DFT results

## CoCrF6 in R-3
PET-OMat-S (machine-learned potential) results
remark: not the ground state
elastic constant C44: 49.82 GPa
Poisson's ratio (Hill average): 0.147
longitudinal speed of sound in a polycrystal: 4.692 km/s
transverse speed of sound in a polycrystal: 3.017 km/s
elastic Debye temperature: 423.5 K

## half-Heusler IrZrSb
DFT (LDA) results
elastic constant C44: 85.10 GPa
Poisson's ratio (Hill average): 0.308
longitudinal speed of sound in a polycrystal: 5.148 km/s
transverse speed of sound in a polycrystal: 2.712 km/s
elastic Debye temperature: 329.8 K
experiment: longitudinal speed of sound = 4.479 km/s (polycrystal, 97% dense, 295 K, ultrasonic measurement), transverse speed of sound = 2.486 km/s (polycrystal, 97% dense, 295 K, ultrasonic measurement), Debye temperature = 297 K (polycrystal, 97% dense, from elastic constants, from ultrasonic sound speeds)

## RuNbTa2 in Fm-3m, cubic
DFT-r2SCAN results
elastic constant C44: 75.84 GPa
Poisson's ratio (Hill average): 0.325
longitudinal speed of sound in a polycrystal: 5.071 km/s
transverse speed of sound in a polycrystal: 2.585 km/s
elastic Debye temperature: 337.9 K

## CoP2O6 in P-31m, trigonal
DFT-PBEsol results
remark: not the ground state
elastic constant C44: 69.75 GPa
largest spin moment on one atom: 2.601 μB
Poisson's ratio (Hill average): 0.269
longitudinal speed of sound in a polycrystal: 8.647 km/s
transverse speed of sound in a polycrystal: 4.861 km/s
elastic Debye temperature: 786.5 K

## Al5InP6 in R3, rhombohedral
PET-OMat-S (machine-learned potential) results
elastic constant C44: 36.68 GPa
Poisson's ratio (Hill average): 0.263
Vickers hardness (empirical estimate): 6.557 GPa
longitudinal speed of sound in a polycrystal: 6.971 km/s
transverse speed of sound in a polycrystal: 3.953 km/s
elastic Debye temperature: 469.2 K

## Fe2BaO6 in P-31m, trigonal
PET-OMat-S (machine-learned potential) results
remark: not the ground state
elastic constant C44: 32.79 GPa
highest zone-centre vibration of the computed cell: 595.8 cm⁻¹
Poisson's ratio (Hill average): 0.313
longitudinal speed of sound in a polycrystal: 5.530 km/s
transverse speed of sound in a polycrystal: 2.887 km/s
elastic Debye temperature: 397.6 K

## CuIn2PS2 in I-4m2
DFT-PBEsol results
elastic constant C44: 36.44 GPa
Poisson's ratio (Hill average): 0.331
longitudinal speed of sound in a polycrystal: 4.745 km/s
transverse speed of sound in a polycrystal: 2.387 km/s
elastic Debye temperature: 283.2 K

## Y6PO12 in R-3, rhombohedral
SevenNet-l3i5 (machine-learned potential) results
elastic constant C44: 61.15 GPa
Poisson's ratio (Hill average): 0.315
longitudinal speed of sound in a polycrystal: 6.559 km/s
transverse speed of sound in a polycrystal: 3.409 km/s
elastic Debye temperature: 480.5 K

## ordered HgSe0.2Te0.8 in R3m, rhombohedral
Stillinger-Weber (force field) results
elastic constant C44: 13.57 GPa
Poisson's ratio (Hill average): 0.346
longitudinal speed of sound in a polycrystal: 2.807 km/s
transverse speed of sound in a polycrystal: 1.361 km/s
elastic Debye temperature: 142.7 K

## RhNb4 in R-3m, rhombohedral
MACE-MPA-0 (machine-learned potential) results
elastic constant C44: 78.38 GPa
Poisson's ratio (Hill average): 0.372
longitudinal speed of sound in a polycrystal: 5.900 km/s
transverse speed of sound in a polycrystal: 2.664 km/s
elastic Debye temperature: 346.3 K

## AlRuW in P3_112, trigonal
SevenNet-l3i5 (machine-learned potential) results
remark: doubtful: the cell is unstable against strain in DFT
elastic constant C44: 21.53 GPa
Poisson's ratio (Hill average): 0.417
longitudinal speed of sound in a polycrystal: 4.725 km/s
transverse speed of sound in a polycrystal: 1.781 km/s
elastic Debye temperature: 244.4 K

## ordered AlP0.6As0.4 in R3m, rhombohedral
PET-OMat-S (machine-learned potential) results
elastic constant C44: 38.51 GPa
Poisson's ratio (Hill average): 0.257
Vickers hardness (empirical estimate): 6.616 GPa
longitudinal speed of sound in a polycrystal: 6.841 km/s
transverse speed of sound in a polycrystal: 3.912 km/s
elastic Debye temperature: 462.5 K

## Al6N4PAs in P3m1
PET-OMAD-S (machine-learned potential) results
elastic constant C44: 29.77 GPa
Poisson's ratio (Hill average): 0.359
Vickers hardness (empirical estimate): 5.713 GPa
longitudinal speed of sound in a polycrystal: 7.162 km/s
transverse speed of sound in a polycrystal: 3.362 km/s
elastic Debye temperature: 474.5 K

## InPdCuLa in R3m, rhombohedral
PET-OMat-S (machine-learned potential) results
elastic constant C44: 22.87 GPa
Poisson's ratio (Hill average): 0.332
longitudinal speed of sound in a polycrystal: 3.524 km/s
transverse speed of sound in a polycrystal: 1.768 km/s
elastic Debye temperature: 210.1 K

## LaCuNiP2 in I-4m2
MACE-MPA-0 (machine-learned potential) results
elastic constant C44: 65.05 GPa
Poisson's ratio (Hill average): 0.294
longitudinal speed of sound in a polycrystal: 5.043 km/s
transverse speed of sound in a polycrystal: 2.724 km/s
elastic Debye temperature: 358.3 K

## Ni7Co in Fm-3m, cubic
DFT-r2SCAN results
elastic constant C44: 147.8 GPa
largest spin moment on one atom: 1.963 μB
Poisson's ratio (Hill average): 0.284
longitudinal speed of sound in a polycrystal: 6.218 km/s
transverse speed of sound in a polycrystal: 3.412 km/s
elastic Debye temperature: 515.9 K

## Au3Ni2Ti3 in P-62m, hexagonal
MACE-MPA-0 (machine-learned potential) results
elastic constant C44: 47.37 GPa
Poisson's ratio (Hill average): 0.338
longitudinal speed of sound in a polycrystal: 4.276 km/s
transverse speed of sound in a polycrystal: 2.116 km/s
elastic Debye temperature: 283.3 K

## Pt6TiAl in P4/mmm, tetragonal
SevenNet-0 (machine-learned potential) results
elastic constant C44: 52.17 GPa
Poisson's ratio (Hill average): 0.391
longitudinal speed of sound in a polycrystal: 4.093 km/s
transverse speed of sound in a polycrystal: 1.734 km/s
elastic Debye temperature: 235.2 K

## BeMg3N2O in P4/mmm, tetragonal
PET-OMAD-S (machine-learned potential) results
elastic constant C44: 21.44 GPa
Poisson's ratio (Hill average): 0.323
longitudinal speed of sound in a polycrystal: 8.322 km/s
transverse speed of sound in a polycrystal: 4.259 km/s
elastic Debye temperature: 653.3 K

## WTaGeSi3 in P4mm, tetragonal
PET-MAD-S 1.6 (machine-learned potential) results
elastic constant C44: 184.1 GPa
Poisson's ratio (Hill average): 0.157
longitudinal speed of sound in a polycrystal: 6.150 km/s
transverse speed of sound in a polycrystal: 3.923 km/s
elastic Debye temperature: 529.7 K

## ordered ZnSe0.25Te0.75 in R3m, rhombohedral
PET-OMat-S (machine-learned potential) results
elastic constant C44: 18.27 GPa
Poisson's ratio (Hill average): 0.294
longitudinal speed of sound in a polycrystal: 3.690 km/s
transverse speed of sound in a polycrystal: 1.993 km/s
elastic Debye temperature: 217.9 K

## BaCaPtGa in R3m
PET-OMAD-S (machine-learned potential) results
elastic constant C44: 5.33 GPa
Poisson's ratio (Hill average): 0.375
longitudinal speed of sound in a polycrystal: 2.683 km/s
transverse speed of sound in a polycrystal: 1.200 km/s
elastic Debye temperature: 127.2 K

## Al2Ag4TiSc in P4/mmm, tetragonal
PET-OMat-S (machine-learned potential) results
elastic constant C44: 62.03 GPa
Poisson's ratio (Hill average): 0.370
longitudinal speed of sound in a polycrystal: 4.497 km/s
transverse speed of sound in a polycrystal: 2.041 km/s
elastic Debye temperature: 264.7 K

## AlCrH6 in R-3, rhombohedral
DFT-PBEsol results
elastic constant C44: 42.11 GPa
largest spin moment on one atom: 2.267 μB
Poisson's ratio (Hill average): 0.151
longitudinal speed of sound in a polycrystal: 5.930 km/s
transverse speed of sound in a polycrystal: 3.802 km/s
elastic Debye temperature: 629.1 K

## AlNbTi6C4 in P-6m2, hexagonal
PET-MAD-S 1.6 (machine-learned potential) results
elastic constant C44: 39.80 GPa
Poisson's ratio (Hill average): 0.359
longitudinal speed of sound in a polycrystal: 6.878 km/s
transverse speed of sound in a polycrystal: 3.225 km/s
elastic Debye temperature: 460.6 K

## Al2Co5La in I4/mmm, tetragonal
PET-OMat-S (machine-learned potential) results
elastic constant C44: 42.33 GPa
Poisson's ratio (Hill average): 0.329
longitudinal speed of sound in a polycrystal: 4.767 km/s
transverse speed of sound in a polycrystal: 2.408 km/s
elastic Debye temperature: 337.9 K

## In4AuPd in P4/mmm, tetragonal
PET-OMat-S (machine-learned potential) results
elastic constant C44: 28.30 GPa
Poisson's ratio (Hill average): 0.306
longitudinal speed of sound in a polycrystal: 3.164 km/s
transverse speed of sound in a polycrystal: 1.673 km/s
elastic Debye temperature: 194.1 K

## BaAuAs in P-6m2
PET-OMat-S (machine-learned potential) results
elastic constant C44: 19.86 GPa
Poisson's ratio (Hill average): 0.287
longitudinal speed of sound in a polycrystal: 3.333 km/s
transverse speed of sound in a polycrystal: 1.823 km/s
elastic Debye temperature: 198.2 K

## NbFe4Pd in F-43m
DFT-PBEsol results
elastic constant C44: 131.6 GPa
largest spin moment on one atom: 1.695 μB
Poisson's ratio (Hill average): 0.276
longitudinal speed of sound in a polycrystal: 6.282 km/s
transverse speed of sound in a polycrystal: 3.497 km/s
elastic Debye temperature: 502.6 K

## Mg5InGa in P4/mmm
SevenNet-0 (machine-learned potential) results
elastic constant C44: 10.46 GPa
Poisson's ratio (Hill average): 0.369
longitudinal speed of sound in a polycrystal: 4.056 km/s
transverse speed of sound in a polycrystal: 1.848 km/s
elastic Debye temperature: 217.9 K

## Sn3Pt2Sc3 in P-62m, hexagonal
PET-OMat-S (machine-learned potential) results
elastic constant C44: 52.46 GPa
Poisson's ratio (Hill average): 0.296
longitudinal speed of sound in a polycrystal: 4.062 km/s
transverse speed of sound in a polycrystal: 2.186 km/s
elastic Debye temperature: 264.0 K

## ZnTl2Se4 in I-42m
PET-MAD-S 1.6 (machine-learned potential) results
elastic constant C44: 25.13 GPa
Poisson's ratio (Hill average): 0.275
longitudinal speed of sound in a polycrystal: 2.868 km/s
transverse speed of sound in a polycrystal: 1.598 km/s
elastic Debye temperature: 173.2 K